DFT results

SnGeO4 [P-421m], (001) surface, 6.1 Å film
functional: PBE+D3(BJ)
EA: 6.43 eV

ordered In0.75Ga0.25Se [P3m1, No. 156]
functional: PET-OMat-S+D3(BJ) (machine-learned potential)
bulk modulus B: 28 GPa

As2Ga2In2PSb [Pm, No. 6]
functional: GGA-PBE
average volume per atom: 27.9 Å³/atom

YSc2InN4 [I-4m2], (100) surface, 4.6 Å film
functional: GGA-PBEsol
surface energy σ: 1.00 J/m2

GeSi3O8 [Cmmm], neutral Ge-on-Si antisite (site 1 of 2), 24-atom cell, from the pure elements
functional: SevenNet-0 (machine-learned potential)
E_f: 3.23 eV

HfO9Pb3TiZr [P3m1, No. 156]
functional: GGA-PBEsol
remark: doubtful
effective mass of electrons: 1.39 m_0

(11-20) AlAsBBi surface [R3m, No. 160], 7.9 Å thick layer
functional: MS2
ionization potential (IP): 4.84 eV

cubic CsCdCl3 [Pm-3m]
functional: RPBE
longitudinal wave velocity of the polycrystalline aggregate: 3.512 km s⁻¹
aggregate shear-wave velocity VS: 1.885 km s⁻¹
θD from the mean sound velocity: 198.6 K

(010) Pb4SSeTe2 surface [C2/m, No. 12], 4.4 Å thick layer
functional: PET-OMAD-S (machine-learned potential)
surface energy σ: 0.25 J/m2

AgCuNi4SbSn [I-4m2, No. 119]
functional: BLYP
density of states within about 0.4 eV of the Fermi energy: 0.522 states/eV per atom

(100) ordered Ga0.8Al0.2P surface [Imm2, No. 44], 7.8 Å thick layer
functional: HSE06@PBE
calculated bandgap energy: 2.01 eV

ordered Sn0.625Ge0.375 [P-43m, No. 215]
functional: GGA-PBE
remark: doubtful
density of states within about 0.4 eV of the Fermi energy: 0.088 states/eV per atom

(10-10) wurtzite gallium(III) antimonide surface [P6_3mc, No. 186], 3.7 Å thick layer
functional: PBEsol+D3(BJ)
EA: 3.57 eV
observed: GaSb (zinc blende, F-43m): electron affinity = 4.06 eV

2H-SnS2 [P-3m1], Al substituting for Sn, under -1.2% of biaxial strain in the (0001) plane, 1 in 9
functional: PBE+D3(BJ)
calculated widest band gap in the vicinity of the Fermi level: 1.060 eV
calculated energy separation between the highest filled and lowest empty states: 0.000 eV
observed: SnS2 (P-3m1): band gap = 2.28 eV (single crystal, p-type, halogen-free vapor transport, 5% excess sulfur)

AgGaSSe [I2_12_12_1, No. 24]
functional: HSE
calculated bandgap energy: 1.84 eV
observed: AgGaSSe (alloy, I-42d): band gap = 2.33 eV (nanostructure, UV-vis absorption edge extrapolation)

ordered ZnS0.75Se0.25 [P3m1, No. 156], V_S× defect (site 1 of 3), 32-atom supercell, referenced to the pure elements
functional: r²SCAN
E_f: 4.31 eV